DFT results

tetragonal LiH₂N, neutral H vacancy (VH) (site 1 of 2), relative to the pure elements, supercell of 32 atoms by DFT-LDA (remark: doubtful: it includes the strain energy of another functional's geometry) → E_form 2.9 eV
Co1 Ni3 Si8 (Pmmm, #47), Sb replacing Si (SbSi) (next to 4 Ni), on 1 of 16 sublattice sites by DFT (PBE) → near-Fermi-level density of states (DOS, window half-width ≈ 0.4 eV) 0.255 states/eV per atom
ordered W₀.₅Mo₀.₅S₂ (Pmmn, #59), isolated sheet, number of layers: 3 by HSE06@PBE → theoretical energy gap 1.6 eV [experiment: W0.5Mo0.5S2 (alloy, P63/mmc): band gap 2.2 eV (1 layer, 300 K, scanning tunnelling spectroscopy)]
ilmenite-type manganese metastannate (R3̄, #148), neutral Sn-on-Mn antisite (SnMn), supercell of 40 atoms by vdW-DF-C09 → cell spin magnetic moment 5 μB, largest local magnetic moment (spin contribution) 4.507 μB
Nb1 Si4 W1 (C2/m, #12) by PET-OMAD-S (machine-learned potential) → lowest zone-centre optic mode frequency (negative when imaginary) 166.8 cm^-1
Nb2C (P-3m1), (10-10) surface, 10.9 Å film by revPBE → theoretical energy gap 0.0 eV [experiment: bulk NbC0.5 (alloy, orthorhombic): band gap 0 eV (a metal, no gap)]
hcp Sc (P63/mmc), (0001) surface, 5.2 Å film by DFT-LDA → near-Fermi-level density of states (DOS, window half-width ≈ 0.2 eV) 2.955 states/eV per atom
ordered TaAs₀.₅P₀.₅(010) slab (Imm2, #44), d_slab = 5.1 Å by DFT (PBE) → avg. NN distance rNN 2.506 angstrom, extent of the slab's atomic coordinates along the surface normal 3.682 angstrom, shortest nearest-neighbor distance 2.446 angstrom